| crystal | space group | system | functional | calculated band gap [eV] | experiment |
|---|---|---|---|---|---|
| Ag4SiO4 | P42/n | (001) surface, 7.0 Å film | hybrid DFT (HSE06) | 1.40 | - |
| InSn2 | - | (001) film, about 7 Å thick | hybrid DFT (HSE06) | 0.00 | - |
| Ti2Pd2InBi | I-42d | (110) surface, 4.4 Å film | DFT-PBEsol | 0.00 | - |
| Co₄Nb₃TiSi₄ | Pm, No. 6 | - | hybrid DFT (HSE06) | 0.00 | - |
| SnGeTe₃ | P3̄1m, No. 162 | nanosheet, 3 layers | DFT (LDA) | 0.00 | - |
| Au₂ScMg | Fm3̄m, No. 225 | - | hybrid DFT (HSE06) | 0.00 | - |
| ordered BaGaAlSe₂.₅S₁.₅ | P1, No. 1 | - | DFT-PBEsol | 2.00 | - |
| InCu₂Pt₃ | Cmmm, No. 65 | (010)-oriented surface, 6.0 Å film | r²SCAN+SOC | 0.00 | - |
| Cu4C4N4SeS3 | R3m | - | HISS+SOC | 3.89 | - |
| Co₄Ir₃ | P1̄, No. 2 | (010)-oriented surface, 10.4 Å film | hybrid DFT (HSE06) | 0.00 | - |
| Ga4BP5 | R3m | (11-20) surface, 5.6 Å film | hybrid DFT (HSE06) | 0.74 | - |
| Zn₆IrCa₂ | P3̄m1, No. 164 | - | hybrid DFT (HSE06) | 0.00 | - |
| Ga₂ZnY₃ | P4/mmm, No. 123 | (110)-oriented surface, 9.9 Å film | DFT-PBEsol | 0.00 | - |
| In₂CuAu₈ | Immm, No. 71 | (001)-oriented surface, 11.8 Å film | hybrid DFT (HSE06) | 0.00 | - |
| Ti₃S₂SeTe₃ | R3, No. 146 | - | SCAN | 0.00 | - |
| PtGe₂ | P2₁/c, No. 14 | - | HSE12s | 0.00 | PtGe2 (Pnnm): band gap = 0 eV (metallic, no gap) |
| CrW₃V₄ | P4/mmm, No. 123 | (110)-oriented surface, 10.7 Å film | hybrid DFT (HSE06) | 0.00 | - |
| IrCo₅Ti₆ | Immm, No. 71 | - | SOGGA | 0.00 | - |
| PtSn₂HfSe₈ | Cm, No. 8 | nanosheet, 2 layers | HSE06+D3 | 1.41 | - |
| ordered Ga₀.₄Al₀.₆N | I4/mmm, No. 139 | - | r²SCAN+rVV10 | 2.64 | Ga0.4Al0.6N (alloy, wurtzite, P63mc): band gap = 4.72 eV (film, 295 K, optical transmission) |
| Hf2TaAu | P4/mmm | (110) surface, 9.5 Å film | SG4 | 0.00 | - |
| Li8TeS3 | Pm-3m | - | DFT-PBEsol | 2.36 | - |
| ordered Ta₀.₅Nb₁.₅CN | P6̄m2, No. 187 | (112̄0)-oriented surface, 4.5 Å film | DFT (r2SCAN) | 0.00 | - |
| Pt₂MgCa₂ | Immm, No. 71 | (100)-oriented surface, 4.3 Å film | DFT-PBEsol | 0.00 | - |
| BaAs₂P | C2/m, No. 12 | (001)-oriented surface, 9.0 Å film | hybrid DFT (HSE06) | 0.49 | - |
| Zn₂Rh₂Sr | I4/mmm, No. 139 | (100)-oriented surface, 6.4 Å film | hybrid DFT (HSE06) | 0.00 | - |
| Ni₄Fe₃ | Immm, No. 71 | (001)-oriented surface, 8.7 Å film | DFT (LDA) | 0.00 | - |
| Sr4TeS3 | Pm-3m | - | GLLB-SC | 4.23 | - |
| A15 V₃Si | - | - | DFT (r2SCAN) | 0.00 | band gap = 0 eV (a metal, no gap) |
| Al₆NiRhCo₄ | Imm2, No. 44 | - | DFT-PBEsol | 0.00 | - |
| NbW2Mo | Immm | - | hybrid DFT (HSE06) | 0.00 | - |
| Ni₃Co₃Ru | I4mm, No. 107 | - | PBEsol+DMFT | 0.00 | - |